Calculated properties

We ran DFT-r2SCAN on orthorhombic Al2 Sr1 (Imma) and found that its computed Eg is 0.00 eV.
We ran MS-PBEl on Ga2AlB2P5 (Cm) and found that its computed Eg is 0.88 eV.
When rhombohedral As7 B1 Ga5 In1 (R3m) (uniaxial strain ε = -3% along [0001]) is calculated with mBEEF, the computed Eg is 0.00 eV.
When TaMo4 (P-1) is calculated with BLYP, the computed Eg is 0.00 eV.
When orthorhombic Au1 Cs1 S1 (Cmcm) is calculated with DFT-HSE06, the computed Eg is 2.78 eV.
We ran HSEsol on hexagonal Au1 Ba1 Sn1 (P63/mmc) (+1.5% biaxial strain parallel to (11-20), zero out-of-plane strain) and found that its computed Eg is 0.00 eV.
We ran DD-RSH-CAM on rhombohedral ordered SrS0.5Se0.5 (R3m) and found that its computed Eg is 3.89 eV.
We ran PBE0 on InAl2GaSb4 (I-4) and found that its computed Eg is 1.82 eV.
When orthorhombic ordered Ge0.5Sn0.5S (Amm2) is calculated with DFT-HSE06, the computed Eg is 0.80 eV.
When MgZn4S3Se2 (R3m) is calculated with DFT-HSE06, the computed Eg is 2.73 eV.
When Sc6YInO12 (R-3) is calculated with DFT-HSE06, the computed Eg is 5.88 eV.
Experimentally, unstrained ZnIn2Se4 (defect chalcopyrite, I-4) has a band gap of 1.82 eV (298 K). We ran GW (G0W0 from r²SCAN) on tetragonal zinc indium selenide (P-42m) (-2% (001) biaxial strain) and found that its computed Eg is 2.10 eV.
We ran DFT-PBEsol on cubic Sn1 W3 (Pm-3n) and found that its computed Eg is 0.00 eV.
We ran DFT-HSE06 on LiRhS2 (P-3m1) (+1.5% shear strain between [0001] and [1-100]) and found that its computed Eg is 1.89 eV.
Experimentally, MgTe (F-43m) has a band gap of 3.6 eV. We ran DFT-HSE06 on B3 magnesium telluride and found that its computed Eg is 3.25 eV.
We ran AM05 on tetragonal Al3 Fe2 (I4/mmm) and found that its computed Eg is 0.00 eV.
When hexagonal Al2 N3 Sc1 (P-6m2) (uniaxial strain ε = -0.75% along [1-100]) is calculated with DFT-HSE06, the computed Eg is 3.70 eV.
We ran DFT-PBEsol on BAl3Sb4 (R3m) (at 1 GPa) and found that its computed Eg is 0.00 eV.
When monoclinic Ag1 Au3 Li4 S4 (C2/m) is calculated with DFT-HSE06, the computed Eg is 2.21 eV.
When unstrained Co2B (I4/mcm) is measured, the band gap is 0 eV (a metal, no gap). We ran optB88-vdW on tetragonal dicobalt boride (I4/mcm) (+1.6% (001) biaxial strain) and found that its computed Eg is 0.00 eV.
We ran DFT-r2SCAN on trigonal Al3 Pt1 Ta2 (P3m1) and found that its computed Eg is 0.00 eV.
When AgCuIn2Te4 (I-42m) (+2% biaxial strain in the (001) plane, other dimensions held) is calculated with DFT-HSE06, the computed Eg is 0.60 eV.
When triclinic B1 Ba1 S3 (P1) is calculated with DFT-HSE06, the computed Eg is 2.51 eV.
When rhombohedral Al2 Na5 (R-3m) is calculated with optB86b-vdW, the computed Eg is 0.00 eV.
When HfVS4 (P2/m) is calculated with BEEF-vdW (remark: doubtful: it relaxed to a cell whose proportions differ from the given one's by over 8%), the computed Eg is 0.00 eV.
When hexagonal rhodium monoboride is calculated with DFT (LDA), the computed Eg is 0.00 eV.
When tetragonal Ge2 Hf1 O8 Sn1 (I-4) is calculated with HSE12s, the computed Eg is 4.65 eV.
When tetragonal Al1 Ga1 S4 Sr1 (P4/nbm) is calculated with Hartree-Fock, the computed Eg is 10.46 eV.
We ran evGW@r²SCAN on monoclinic Ga2 O5 Sr1 Zn1 (C2) and found that its computed Eg is 4.43 eV.
When orthorhombic Fe5 Ir1 (Cmmm) is calculated with DFT-HSE06, the computed Eg is 0.00 eV.
When KScSeTe (R3m) is calculated with DFT-HSE06, the computed Eg is 1.70 eV.
In experiments on unstrained SiC (phase not stated), the band gap is 3.26 eV. When 10H-carborundum (P3m1) (+1% biaxial strain parallel to (10-10), zero out-of-plane strain) is calculated with DFT-HSE06, the computed Eg is 2.79 eV.